crystal; space group; system; functional; remark; result; measured
chalcopyrite MgSiP2; I-42d; -; optB88-vdW; -; "unit-cell parameter a 5.725 Å; unit-cell parameter c 10.304 Å"; a = 5.72, c = 10.12 Å (chalcopyrite, 298 K)
gurimite (Ba3V2O8); -; -; BEEF-vdW; -; cell volume per atom 16.6 A^3/atom; volume 15.70 Å³/atom (diffraction)
Heusler Ni2MnSn; -; -; PET-OMat (a learned potential that was trained on PBE), at its own relaxed structure and not DFT's; -; formation energy per atom -0.18 eV/atom; formation enthalpy -118.8 kJ/mol (298 K, direct reaction calorimetry)
perovskite YTiO3; Pnma; -; vdW-DF-cx; -; formation energy per atom -3.39 eV/atom; -
half-Heusler LiCdP; F-43m; -; optB88-vdW; -; cell volume per atom 19.0 A^3/atom; -
Na3Sn2ClF6; R-3c; with r2SCAN cell and atomic positions; G0W0 and the Bethe-Salpeter equation, for the lowest exciton, which may be dark or indirect; estimated for the indirect exciton, with the direct one at 4.89 eV; calculated opt. band gap 4.69 eV; band gap 3.88 eV (UV-vis-NIR diffuse reflectance)
skutterudite IrAs3; -; -; revTPSS; -; cell volume per atom 19.1 A^3/atom; volume 18.97 Å³/atom (diffraction)
YAl2; Fd-3m; -; RPBE; -; unit-cell parameter a 7.937 Å; a = 7.861 Å (Cu2Mg type)
RuO2; P42/mnm; -; BLYP; -; calculated bandgap 0.00 eV; band gap 0 eV (rutile, metallic, no gap)
YB4; P4/mbm; -; HSEsol; -; cell volume per atom 9.9 A^3/atom; volume 10.16 Å³/atom (diffraction)
rock-salt MnO; Fm-3m; -; r2SCAN+D4; -; cell volume per atom 10.7 A^3/atom; volume 10.97 Å³/atom (diffraction)
YCu; Pm-3m; -; HSE06+D3; -; unit-cell parameter a 3.417 Å; a = 3.477 Å (CsCl type)